DFT results

Crystal, Symmetry, Case, Method, "Theoretical direct gap Eg,dir [eV]", experimental value
BePbF4, Pnma, at 1 GPa, rev-vdW-DF2, 5.204, -
B5N2As3, "Imm2, orthorhombic", at 4 GPa, DFT (r2SCAN), 0.251, -
copper indium aluminum oxide Cu3In2AlO6, "C2/m, monoclinic", -, PBE0, 2.731, -
W2MoTe2SSe3, -, two-dimensional structure, DFT (PBE), 1.372, -
γ-Ge3N4, "Fd-3m, cubic", -0.75% biaxial strain in the (001) plane, r2SCAN0, 4.435, -
InGaSeTe, "P-6m2, hexagonal", -, r2SCAN+D4, 0.669, -
LuScSi2O7, "C2, monoclinic", "+1.6% biaxial strain in the (010) plane, other dimensions held", DFT (PBE), 4.615, -
SnBiSbTe4, -, "two-dimensional structure, +1% uniaxial strain in its plane, at right angles to a shortest lattice vector", DFT (PBE), 0.819, -
zinc-blende AlP, "F-43m, cubic", -, PBE0, 4.831, "smallest direct gap = 3.63 eV (zincblende, at zone centre, extrapolated to 0 K)"
tin lead sulfide SnPbS2, "P4/nmm, tetragonal", on the lattice of SnPbSe2, PBE0, 1.575, -
GaAl2P3, P3m1, on the lattice of GaAl2As3, HSE06@PBE, 2.239, -
niobium oxide Nb2O5, "Pmm2, orthorhombic", -, DFT (PBEsol), 2.104, "Nb2O5 (orthorhombic, Pbam): band gap = 3.5 eV"
GeSiN2O, "P21, monoclinic", +0.75% biaxial strain in the (010) plane, DFT (r2SCAN), 4.329, -
α-CaF2, -, "+2.4% biaxial strain in the (001) plane, other dimensions held", HSE06@PBE, 9.402, unstrained CaF2 (Fm-3m): smallest direct gap = 12.1 eV (far-UV reflectance)
gallium aluminum nitride GaAlN2, "P3m1, trigonal", +2% biaxial strain in the (0001) plane, PBE+SOC, 2.693, -
PbZr3O4Cl6, "Fm-3m, cubic", at 12 GPa, r2SCAN+rVV10, 2.357, -